Computed values

1. rhombohedral ordered In₀.₅GaAl₀.₅O₃ (space group R3), Hg(In) center, substituted fraction x = 1/4: PBEsol a 5.082 Å, lattice constant c 13.62 Å, average distance from the impurity site to the 6 nearest atoms 2.286 Å, volumetric strain based on volume per atom 0.723 %
2. orthorhombic ordered InP₀.₂₅As₀.₇₅ (space group Pmm2): LDA a 4.228 Å, unit cell dimension b 8.468 Å, lattice constant c 5.965 Å
3. Zn2Sn2Se3Te3 (space group Cm): PBE+D3(BJ) a 14.70 Å, unit cell dimension b 3.962 Å, lattice constant c 9.803 Å, density 5.797 g/cm3, average nearest-neighbor distance 2.596 Å, β (conventional cell) 97.69 degrees
4. NbMo (space group Cmmm): PBEsol a 3.194 Å, unit cell dimension b 4.544 Å, lattice constant c 4.478 Å, density 9.648 g/cm3, average nearest-neighbor distance 2.750 Å, minimum distance between any two atoms 2.750 Å
5. MoC, (112̄0)-oriented film, approximately 7 Å thick: PBE a 2.824 Å, unit cell dimension b 5.046 Å, average nearest-neighbor distance 2.115 Å, vertical height h between the lowest and highest atoms 5.641 Å
6. monoclinic NaOH (space group P21/m), Sr substituting for Na, 1 in 16: r²SCAN a 3.385 Å, unit cell dimension b 3.422 Å, average distance from the impurity site to the 11 nearest atoms 2.669 Å
7. monoclinic PtIrGeSi (space group Pm), Al(Si) center (next to 2 Ge, 2 Ir and 4 Pt), 25% Al doping: PBE a 5.589 Å, unit cell dimension b 3.589 Å, lattice constant c 6.259 Å, average distance from the impurity site to the 8 nearest atoms 2.660 Å, volumetric strain based on volume per atom 0.665 %
8. ordered W₀.₅Mo₀.₅Si₂, (100)-oriented film, ~8 Å thick ({001} of the parent tetragonal lattice): PBE a 3.222 Å, unit cell dimension b 6.443 Å, average nearest-neighbor distance 2.549 Å, vertical height h between the lowest and highest atoms 6.350 Å
9. GaSc3N4 (space group Pmm2), Cd substituting for Ga, 1 in 4: PBE a 3.680 Å, unit cell dimension b 4.513 Å, lattice constant c 6.382 Å, average distance from the impurity site to the 5 nearest atoms 2.333 Å, volumetric strain based on volume per atom 1.809 %
10. orthorhombic ordered Mg₀.₂₅Zn₀.₇₅O (space group Amm2): PBE a 3.295 Å, unit cell dimension b 7.928 Å, lattice constant c 7.903 Å, density 4.576 g/cm3, average nearest-neighbor distance 1.971 Å, minimum distance between any two atoms 1.962 Å
11. γ-Y₂Si₂O₇: r²SCAN a 4.704 Å, unit cell dimension b 10.85 Å, lattice constant c 5.594 Å, density 4.047 g/cm3, average nearest-neighbor distance 1.742 Å, β (conventional cell) 96.08 degrees [experiment: density = 4.04 g/cm³ (γ, theoretical density)]
12. rhombohedral ordered Si₀.₅Ge₀.₅ (space group R3̄m): PBEsol a 3.928 Å, lattice constant c 19.26 Å, density 3.899 g/cm3, average nearest-neighbor distance 2.397 Å, shortest distance between non-H atoms 2.386 Å
13. rhombohedral CaS (space group R3̄m), at a (111) biaxial strain of +1.2%: PBE a 4.086 Å, lattice constant c 9.827 Å
14. tetragonal SnSi₅ (space group I4̄m2), Sb(Sn) center, substituted fraction x = 1/5: PBEsol a 3.959 Å, average distance from the impurity site to the 4 nearest atoms 2.574 Å, volumetric strain based on volume per atom -0.349 %
15. C49 ZrSi₂: PBEsol a 3.676 Å, unit cell dimension b 14.56 Å, lattice constant c 3.658 Å, density 5.000 g/cm3, average nearest-neighbor distance 2.568 Å, minimum distance between any two atoms 2.414 Å [experiment: a = 3.706, b = 14.735, c = 3.672 Å (diffraction, on the paper's own axes), density = 4.86 g/cm³ (orthorhombic)]
16. monoclinic ordered Sn₀.₅Si₂.₅N₄ (space group Pm): r²SCAN a 7.715 Å, unit cell dimension b 2.985 Å, lattice constant c 7.855 Å
17. tetragonal WSi2 (space group I4/mmm), V substituting for W, 1 in 9: PBEsol a 3.194 Å, lattice constant c 7.815 Å, average distance from the impurity site to the 10 nearest atoms 2.576 Å, volumetric strain based on volume per atom -0.674 %
18. TaSnSe4 (space group P2/m): PBE+D3(BJ) a 5.902 Å, unit cell dimension b 3.628 Å, lattice constant c 6.765 Å, density 7.058 g/cm3, β (conventional cell) 91.25 degrees, average layer spacing d_avg 5.901 Å
19. Hf3ZrO8 (space group Amm2), F substituting for O (site 2 of 6), 1 in 16: PBEsol a 3.563 Å, unit cell dimension b 7.152 Å, lattice constant c 10.28 Å, average distance from the impurity site to the 2 nearest atoms 2.132 Å, volumetric strain based on volume per atom 0.440 %
20. half-Heusler NiScSb (space group F4̄3m), Au(Ni) center, substituted fraction x = 1/8: PBE a 6.172 Å, average distance from the impurity site to the 8 nearest atoms 2.779 Å, volumetric strain based on volume per atom 2.609 %
21. Cs4F2ICl (space group P4/m), Te substituting for Cl, 1 in 4: PBEsol a 8.503 Å, lattice constant c 4.019 Å, average distance from the impurity site to the 8 nearest atoms 3.773 Å, volumetric strain based on volume per atom 3.966 %
22. trigonal ordered Ga₀.₇₅Al₀.₂₅Te₀.₁₂₅Se₀.₈₇₅ (space group P3m1), Si(Al) center (site 2 of 2), 16.7% Si doping: PBE+D3(BJ) a 3.812 Å, lattice constant c 31.99 Å, average distance from the impurity site to the 4 nearest atoms 2.449 Å, volumetric strain based on volume per atom -0.281 %
23. tetragonal Ni₃PtCo₃Mn (space group P4̄m2): PBEsol a 3.548 Å, lattice constant c 7.119 Å, density 11.17 g/cm3, average nearest-neighbor distance 2.487 Å, average bond length from Mn to its 12 closest atoms 2.490 Å
24. trigonal VAlC₂ (space group P3m1), Zn(Al) center (4-fold site), +2% biaxial strain in the (0001) plane (indexed on the ordered cell), 25% Zn doping: PBEsol a 3.465 Å, lattice constant c 8.245 Å, average distance from the impurity site to the 4 nearest atoms 2.102 Å, volumetric strain based on volume per atom -0.328 %